| Compound | Symmetry | System | Functional | Remark | Result | experiment |
|---|---|---|---|---|---|---|
| ordered Ga₀.₅Al₀.₅N | P3m1 | (112̄0)-oriented surface, 4.8 Å film | PBE | - | ionization potential 5.44 eV | - |
| rhombohedral Bi₂Se₃ | - | ultrathin sheet, 3 layers | r2SCAN+D4 | - | ionization potential 5.66 eV | - |
| zinc-blende AlAs | F-43m | (110) surface, 12.2 Å film | PBEsol | - | theoretical band gap 0.97 eV | bulk AlAs (zincblende, F-43m): band gap 2.13 eV (300 K) |
| 2H-SnS2 | P-3m1 | sheet, 4 layers | r²SCAN | - | ionization potential 7.04 eV | SnS2 (P-3m1): ionisation energy 6.44 eV (single crystal, 300 K, slight surface contamination, possible band bending, XPS) |
| BaBiClSr | P4/mmm | - | PET-OMat-S (machine-learned potential) | - | energy of formation -1.52 eV per atom | - |
| Au₂Pd | - | (001) thin film, about 12 Å thick | LDA | - | theoretical band gap 0.00 eV | - |
| HfO₄W | P2₁ | (001)-oriented surface, 15.6 Å film | PET-MAD-S 1.6 (machine-learned potential) | - | surface energy 2.31 J/m² | - |
| CCl₂N₂Sr₂ | C2/m | (010)-oriented surface, 6.3 Å film | HSE06@PBE | - | electron affinity 1.30 eV | - |
| ordered WGe₀.₅Si₁.₅ | Imma | - | MACE-MPA-0 (machine-learned potential) | - | bulk modulus 276 GPa | - |
| WSeTe | P-3m1 | sheet, 3 layers | PBE | doubtful | ionization potential 4.16 eV | - |
| Ge₂Si₄W₃ | C2/m | (001)-oriented surface, 9.0 Å film | PBEsol | - | mean distance to the nearest neighbour 2.539 Å; distance between the film's outermost nuclei 8.154 Å; shortest distance between two atoms 2.495 Å | - |
| Li5Sn2 | R-3m | (0001) surface, 13.2 Å film | PBEsol | - | surface energy 0.84 J/m² | - |
| Au₃Na₂ | Immm | - | PET-MAD-S 1.6 (machine-learned potential) | - | energy of formation -0.34 eV per atom | - |
| AuHf₂ | I4/mmm | (001)-oriented surface, 17.3 Å film | LDA | - | density of states within about 0.2 eV of the Fermi level 1.067 states/eV per atom | - |
| tetragonal FeTe | - | ultrathin sheet, 1 layer | PBE+D3(BJ) | - | net moment 0.97 μB per atom | - |
| orthorhombic SeSn | Pnma | ultrathin sheet, 3 layers | optB88-vdW | - | electron affinity 3.81 eV | SeSn (orthorhombic (GeS-type, Pnma)): electron affinity 4.03 eV ((100) face, photoemission plus optical absorption) |